As measured, NbC (Fm-3m) at ambient pressure has a bulk modulus of 300 GPa (room-temperature experiment of Brown et al. 1966). At the DFT (PBEsol) level, rock-salt NbC in Fm-3m (at 7.5 GPa) shows a bulk elastic modulus of 353 GPa.
At the optB86b-vdW level, zinc-blende Si0.5Ge0.5 in F-43m (at 1 gigapascals) shows a harmonic average of the effective mass of holes over crystal directions of 0.148 m_0.